KC2O2N5 (P-1): calculated and measured properties

Volume
- calculated, DFT-r2SCAN: 13.01 Å³/atom
- expt.: 12.72 Å³/atom (100 K, diffraction)